We ran PBE on C15 ScIr2 (Fd-3m) and found that its mass density is 14.06 g/cc, its energy relative to the most stable decomposition products is -5 meV per atom, its cohesive energy is 7.01 eV per atom and its density of states at the Fermi level is 0.66 per eV per atom.

We ran drift-diffusion with the PBEsol/HSE06 barrier on the ZrN/HfO2 (1.8 nm)/SiO2 (0.5 nm) stack with 1 Y in the cap plane, 3 vacancies in the oxygen plane and 4 vacancies in the contact plane and found that its transistor threshold voltage VTH is 0.253 V and its sheet carrier concentration in the channel is 8.24 10¹²/cm².

We ran PBEsol on BaPd5 (P6/mmm) and found that its formation energy is -0.3 eV per atom.

We ran rev-vdW-DF2 on CsSbO3 (R-3) and found that its computed band gap is 2.5 eV.

We ran HSE06, with the vacuum from r2SCAN+rVV10 on a (100) slab of Li2PdCl6 (C2) (atoms: as cut) and found that its HSE06 ionization potential is 8.61 eV and its electron affinity χ calculated with HSE06 is 6.15 eV.

When ZnRh2O4 (Fd-3m) is calculated with r2SCAN, the mass density is 7.20 g/cc, the energy relative to the most stable decomposition products is -37 meV per atom and the cohesive energy is 4.53 eV per atom.

We ran BEEF-vdW on Li11Ir7Pt4Ga22 (C2/m) and found that its mass density is 9.61 g/cc and its density of states at the Fermi level is 0.35 per eV per atom.

When AgMg2InTe4 (I-4) is calculated with HSE06, the computed smallest valence-to-conduction band separation at the same k-point is 1.85 eV.

When ilmenite-type ZnSnO3 is calculated with r2SCAN+rVV10, the formation energy is -1.8 eV per atom.

When a (10-11) slab of Ca2Pd3Ga (R-3m) is calculated with r2SCAN, the specific surface energy is 1.1 J/m².

When the (111) surface of Lu5Ir2 (C2/c) is calculated with r2SCAN, the E_vac − EF is 2.9 eV.

When orthorhombic Ag2SO4 is calculated with r2SCAN+D4, the net magnetization is 0.0 μB/atom.

We ran VASP (PBE) on Cu on Pd(100), at 320 K and 2 ML/s and found that its activation energy for step descent is 0.515 eV, its log10 of the number of islands per cm² is 13.49, its fraction of the seed layer still exposed at 1 ML is 12.9 % and its proportion of atoms substituted into the seed layer by exchange is 0.0 %.

We ran r2SCAN+D4 on Ag2ZnI4 (Fddd) and found that its computed band gap is 2.1 eV.

When KTa(BO3)2 (R-3) is calculated with r2SCAN, the mass density is 4.47 g/cc, the energy relative to the most stable decomposition products is 6 meV per atom and the cohesive energy is 6.56 eV per atom.

When PaSn2O4Cl (P4/mmm) is calculated with r2SCAN, the volume per atom is 16 A^3/atom.

When K3LuSi2O7 (P63/mmc) is calculated with r2SCAN, the mass density is 3.84 g/cc, the energy relative to the most stable decomposition products is -61 meV per atom and the cohesive energy is 5.69 eV per atom.

We ran PBE on Cs2Ni3Sn5 (R-3m) and found that its net magnetization is 0.0 μB/atom.

We ran r2SCAN on Ag3AsS4 (Pmn21) and found that its volume per atom is 23 A^3/atom. Experimentally, it has a volume of 22.33 Å³/atom (diffraction).

When Ruddlesden-Popper Sr2HfO4 (I4/mmm) is calculated with r2SCAN, the volume per atom is 15 A^3/atom.

When a (10-10) slab of YZrRe4 (P-3m1) is calculated with PBE, the specific surface energy is 2.3 J/m².

When GaN:Mg ([Mg] = 10^19 cm⁻³, growth temperature 1200 °C, anion share 1) is calculated with VASP (PBEsol with hybrid band edges), the acceptor ionization energy is 0.529 eV.

When KVO2(OH)2 (Fdd2) is calculated with HSE06, the computed smallest valence-to-conduction band separation at the same k-point is 5.40 eV.

We ran VASP (PBEsol) on Ir Σ5(310) with S and Y and found that its grain-boundary energy γGB is -1.75 J/m², its solute segregation energy ΔE_seg is -2.62 eV per solute and its embrittling potency of the solute is 1.50 eV per solute.